rev-vdW-DF2 gives In₂STe₂ (space group C2/m, no. 12) a formation enthalpy of -0.34 eV per atom. TPSS predicts that CaCd (space group Fd3̄m, no. 227) has a density of states N(E) averaged over approximately E_F ± 0.2 eV of 0.188 states/eV per atom and an average electron speed at the Fermi level of 5.087 10⁵ m/s. hybrid DFT (HSE06) predicts that Hf₄InC₃ (space group P6₃/mmc, no. 194) has a density of states N(E) averaged over approximately E_F ± 0.4 eV of 0.177 states/eV per atom. DFT-PBEsol predicts that In₄AlAs₃Sb₂ (space group Imm2, no. 44) has a calculated electronic band gap of 0.00 eV. DFT-PBEsol gives MnCoGe (space group P63/mmc) a lattice parameter along the a axis of 4.023 Å, a c of 5.022 Å, a calculated density of 8.801 g/cc and an average nearest-neighbor distance ⟨d_NN⟩ of 2.385 Å. As measured, it has a = 4.067, c = 5.284 Å (neutron diffraction). vdW-DF-cx gives Y₂Zn₂Cd (space group P4/mbm, no. 127) a calculated electronic band gap of 0.00 eV. DFT-PBEsol predicts that Lu3In5 (space group Cmmm) has a density of states N(E) averaged over approximately E_F ± 0.2 eV of 0.491 states/eV per atom, an arithmetic mean of the Voigt and Reuss shear moduli of 34.04 GPa, a modulus of elasticity (Hill average) of 87.11 GPa, a ν_H of 0.280, a longitudinal sound speed in the polycrystalline material of 3.388 km s⁻¹ and a shear sound speed (polycrystalline) of 1.875 km s⁻¹. hybrid DFT (HSE06) predicts that Ce₂Ir₃PdSi₄ (space group P4̄m2, no. 115) (remark: doubtful) has a formation enthalpy of -1.27 eV per atom. PBE0 gives PoBiBr (space group P3m1, no. 156) (uniaxial [112̄0] strain of +3%, laterally clamped) a calculated electronic band gap of 1.68 eV. r2SCAN+D3(BJ) gives moschelite (HgI) (under 0.5 GPa pressure) a lattice parameter along the a axis of 4.868 Å, a c of 11.76 Å, a calculated density of 7.806 g/cc, an average nearest-neighbor distance ⟨d_NN⟩ of 2.699 Å and a minimum distance from Hg to any other atom of 2.624 Å. As measured, HgI (moschelite, I4/mmm) at ambient pressure has a = 4.92, c = 11.6 Å. As measured, HgI (tetragonal, I4/mmm) at ambient pressure has a density of 7.7 g/cm³ (X-ray density). rVV10 predicts that FeI₃ (space group R3̄, no. 148) has a maximum atom-resolved spin moment of 0.938 Bohr magnetons. r2SCAN+D3(BJ) predicts that GeP (space group Cmc21) (on the lattice of SiP) has a calculated electronic band gap of 1.09 eV. In the lab, unstrained GeP (C2/m) shows a band gap of 0.9 eV. G0W0+BSE gives CuNCO (space group P2₁/m, no. 11) (under biaxial strain of +1.5% in the (001) plane) a binding energy of the lowest Q = 0 exciton of 1.361 eV, an energy of the lowest optically active exciton of 4.407 eV and a n_BSE(589 nm) of 1.908. rVV10 gives C₁₀H₁₀Fe (space group P2₁/c, no. 14) (under 1 GPa pressure) an atomic volume of 8.3 Å³/atom. r2SCAN+rVV10 predicts that GeSb₆S₁₀ (space group R3̄m, no. 166) (under biaxial strain of +3% in the (0001) plane) has an energy relative to the unstrained structure of 14.69 meV/atom and a mean in-plane normal stress in the tension-positive convention of 3.239 GPa. DFT (LDA) predicts that NbCoSi (space group F4̄3m, no. 216) has a formation enthalpy of -0.72 eV per atom. r2SCAN+D3(BJ)-ATM gives C₁₈H₁₄O₂S₂ (space group P1̄, no. 2) (under 1 GPa pressure) a hole effective mass m_h* harmonically averaged over directions of 1.442 mₑ. PET-MAD-S 1.6 (machine-learned potential) gives ZrTi₆Sn₄ (space group R3̄m, no. 166) (under biaxial strain of +2% in the (0001) plane) an atomic volume of 19.9 Å³/atom. DFT-PBEsol predicts that MgCd₃S₂TeSe (space group Pm, no. 6) (with the lattice vectors of MgZn₃S₂TeSe) has a calculated electronic band gap of 0.91 eV. r2SCAN+rVV10 predicts that Sc₄RuAu₂Ga (space group R3̄m, no. 166) has a density of states N(E) averaged over approximately E_F ± 0.2 eV of 0.574 states/eV per atom. DFT (r2SCAN) predicts that Pb3HgSe2Te2 (space group R-3m) has a hole effective mass m_h* harmonically averaged over directions of 0.945 mₑ. DFT (r2SCAN) gives Nb6C5N (space group P-31m) (-1% biaxial strain in the (0001) plane) a lattice parameter along the a axis of 5.303 Å, a c of 5.400 Å, a calculated density of 7.975 g/cc, an average nearest-neighbor distance ⟨d_NN⟩ of 2.218 Å, a shortest C–neighbor distance in the first coordination shell of 2.212 Å and a largest C–ligand distance in the first coordination shell of 2.235 Å. rev-vdW-DF2 predicts that Sn₄Zn₄S₇Se (space group P3m1, no. 156) has a formation enthalpy of -0.57 eV per atom. rev-vdW-DF2 predicts that O (space group P4₂/mnm, no. 136) (under 8 GPa pressure) has a magnetization M of 0.97 Bohr magnetons per atom. HISS+SOC gives Mg₂Cu₂BiSb (space group P4̄m2, no. 115) an atomic volume of 20.7 Å³/atom. HISS predicts that Fe₁₃Ge₃ (space group Pm3̄m, no. 221) (under biaxial strain of +1.5% in the (001) plane) has a calculated electronic band gap of 0.00 eV. DFT (r2SCAN) gives YNiAlGa (space group Cmc2₁, no. 36) an atomic volume of 17.4 Å³/atom. DFT-PBEsol gives SrNiMnGe2 (space group I-4m2) (on the lattice of SrPdMnGe2) a density of states N(E) averaged over approximately E_F ± 0.2 eV of 0.576 states/eV per atom, a spin polarisation near the Fermi level of 12.81 %, a maximum atom-resolved spin moment of 2.986 Bohr magnetons, a magnetocrystalline anisotropy energy (MAE, easy axis positive) of 0.025 meV/atom, a magnetocrystalline anisotropy energy per unit volume (positive values favor an easy axis) of 0.206 MJ/m³ and an orbital moment of the most magnetic element of 0.007 Bohr magnetons. MACE-MPA-0 (machine-learned potential) gives VTa2TiN4 (space group P3m1) an atomic volume of 10.1 Å³/atom. PET-OMat-S (machine-learned potential) gives AlW4 (space group I4/m) a C44 of 140.7 GPa, a ν_H of 0.309, a longitudinal sound speed in the polycrystalline material of 4.987 km s⁻¹, a shear sound speed (polycrystalline) of 2.622 km s⁻¹ and an elastic-constant Debye temperature T_D of 347.1 K. MACE-MPA-0 (machine-learned potential) predicts that LaMnNP (space group P4/nmm) (-1.5% biaxial strain in the (001) plane) has an atomic volume of 14.5 Å³/atom. DFT (r2SCAN) predicts that CsAlS₂ (space group Immm, no. 71) (under 8 GPa pressure) has a calculated electronic band gap of 3.33 eV.